Simulation summary

With optB88-vdW, we obtain for a film, in (001) orientation, of AlAs (t ≈ 8 Å, outermost Al atoms replaced with Ga) a work function of 4.96 eV.

Calculations on the (101) surface of CuAl2-type CrSb2 (space group I4/mcm) (10.8 Å film) with PBE yield a work function of 4.35 eV.

With PW91, we obtain for γ-TiCu(100) (space group P4/nmm, no. 129) (film 6.2 angstroms in thickness) a work function of 3.06 eV.

With r2SCAN, we obtain for a film, in (001) orientation, of WSi2 (t ≈ 8 Å, outermost Si atoms replaced with Ge) a work function of 4.62 eV.

Calculations on the neutral point defect V_Se (site 4 of 6) in a sheet of BiSb3Se6 (20-atom host supercell) with r2SCAN yield a work function of 4.78 eV.

Calculations on trigonal Nb2CoCuSn2(11-20) (space group P3m1, no. 156) (film 6.5 angstroms in thickness) with PBEsol yield a work function of 4.51 eV.

With PBE, we obtain for half-Heusler YPtSb(110) (film 9.2 angstroms in thickness) a work function of 3.57 eV.

Calculations on the (100) surface of LaFeSi (space group P4/nmm) (4.0 Å film) with PBEsol yield a work function of 2.95 eV. As measured, LaFeSi (P4/nmm) has a work function of 3.2 eV (powder).

Calculations on the (11-20) surface of GeSiCSn (space group P3m1) (5.6 Å film) with LDA yield a work function of 5.05 eV.

Calculations on a film, in (101) orientation, of Hf2Si (t ≈ 10 Å, outermost Si atoms replaced with Ga) with PBE yield a work function of 3.30 eV.

With PBE+D3, we obtain for a film, in (110) orientation, of CuAl (t ≈ 10 Å, outermost Al atoms replaced with Bi) a work function of 3.49 eV.

With PW91, we obtain for the (010) surface of TiTaSi4 (space group Amm2) (5.3 Å film) a work function of 4.66 eV.

With PBEsol, we obtain for tetragonal HfZrZn(110) (space group I4mm, no. 107) (film 9.1 angstroms in thickness) a work function of 4.18 eV.

With PBE+D3(BJ), we obtain for a nanosheet of orthorhombic TiPBr (space group Pmmn, no. 59) (2-layer slab) a work function of 5.48 eV.

With PBE, we obtain for the (100) surface of TaNbAsP (space group Imm2) (6.7 Å film) a work function of 4.74 eV.

Calculations on tetragonal NbAs(100) (space group I41md, no. 109) (film 5.2 angstroms in thickness) with PBE yield a work function of 4.54 eV.